DFT results

DFT-LDA predicts that a 2D slab of HfTiSe₂Te₂ (space group P2/m) (layer count 1) (remark: doubtful: it includes the strain energy of another functional's geometry) has a formation energy from the elements of -0.90 eV/atom.
GGA-PBE predicts that a (112̄0) slab of CdHgS₂ (thickness of about 8 Å, with substitution of the outermost S by Se) has an electron affinity (EA) of 4.17 eV.
PBEsol+D3 predicts that Bi₂Sb₂Se₃TeS₂ (space group Cm) (remark: doubtful: it includes the strain energy of another functional's geometry) has a ΔE_mix vs. Cm Bi₂Sb₂Se₃Te₃ and Cm Bi₂Sb₂Se₃S₃ of 39.08 meV per atom.
r²SCAN gives HfZrC₂ (space group P6̄m2) a DOS within ~0.2 eV of EF of 0.149 states/eV per atom.
GGA-PBEsol predicts that In₂AlP₂As (112̄0) (space group P3m1) (6.1 Å thick film) has an ionization energy of 5.31 eV.
MACE-MPA-0 (machine-learned potential) gives a neutral Ga vacancy in GaAl2BAs4 (space group Pm) (32-atom cell, from the pure elements) a formation enthalpy of 2.03 eV.
Measurements on Sc2MnSe4 (Fd-3m) find an ordered moment of 3.57 μB (for Mn, 1.25 K, neutron powder diffraction). RPBE predicts that Sc₂MnSe₄ (space group I4₁/amd) has a largest local spin magnetic moment μ_spin of 4.164 μ_B.
GGA-PBEsol gives a (101̄0) slab of Sc₂GaN₃ (roughly 8 Å in thickness, corresponding to a {211} face of the cubic parent) an ionization energy of 4.25 eV.
As measured, NbC (Fm-3m) has a work function of 3.8 eV. r²SCAN gives rock-salt columbium carbide (0 0 1) (space group Fm3̄m) (11.2 Å thick film) a work function φ of 3.65 eV.
GGA-PBEsol gives KH₂OBrCl₂ (space group Pc) (remark: doubtful: the cell and its end members may not have kept one structure) a ΔE_mix vs. Pc KH₂OBr₃ and Pc KH₂OCl₃ of -40.27 meV per atom.
GGA-PBE predicts that Ta2NbCo3Ge2Si (space group Amm2) has a computed band-gap energy of 0.00 eV.
GGA-PBEsol predicts that Au₃CuSn₄ (1 0 0) (space group C2/m) (5.4 Å thick film) has a DOS within ~0.2 eV of EF of 0.484 states/eV per atom.
rigid-ion Morse (force field) predicts that BaSrTiSnO₆ (space group F4̄3m) (remark: doubtful: the cell and its end members may not have kept one structure) has a ΔE_mix vs. Fm3̄m Ba₂TiSnO₆ and Fm3̄m Sr₂TiSnO₆ of 4.221 meV per atom.
GGA-PBE predicts that HfZr₂CN₂ (space group I4mm) has a lowest zone-center optical phonon frequency (negative if imaginary) of 143.5 cm^-1.
SevenNet-l3i5+D3(BJ) (machine-learned potential) predicts that a sheet of SnO2 (space group P-3m1) (1 layer) has a formation energy from the elements of -1.50 eV/atom.
GGA-PBE gives a neutral Zr monovacancy (next to 3 C) in Zr₄Al₂CN (space group P3̄m1) (32 atoms/cell) a DOS within ~0.4 eV of EF of 0.516 states/eV per atom.
HSE gives K₂BrI (1 1 0) (space group P4/mmm) (14.8 Å thick film) an electron affinity (EA) of 1.68 eV.
r2SCAN+SOC gives W at the Zr position (site 2 of 2) in Zr₃Ta₂C₅ (space group C2/m) (1 of 9 replaced) (remark: doubtful: it includes the strain energy of another functional's geometry) a substitution energy of 2.83 eV.
DFT-LDA gives InAlGa₃Sb₅ (space group Pm) an atomic volume of 29.1 Å³/atom.
HSE06@PBE predicts that a (0 0 1) slab of PbI₂ (plumbous iodide) (space group P4₂/mnm) (4.7 Å thick film) has an electron affinity (EA) of 3.30 eV.
GGA-PBE gives the (11-20) surface of InAlN2 (space group P3m1) (9.8 Å film) an electron affinity (EA) of 4.12 eV.
DFT-LDA gives dhcp aluminium (0001) (7.1 Å thick film) a DOS within ~0.2 eV of EF of 0.391 states/eV per atom.
GGA-PBEsol gives FeRu (0 0 1) (space group Fd3̄m) (3.7 Å thick film) (remark: not the ground state) a ⟨dNN⟩ of 2.422 Å, a film thickness measured between the outermost atomic centers of 1.710 Å and a closest atom–atom distance of 2.386 Å.
r2SCAN+rVV10 gives neutral antisite Mo on the Te sublattice (site 4 of 4) in Mo₃ReTe₈ (space group Pmm2) (24-atom simulation cell, with respect to the elemental phases) a formation enthalpy of 4.39 eV.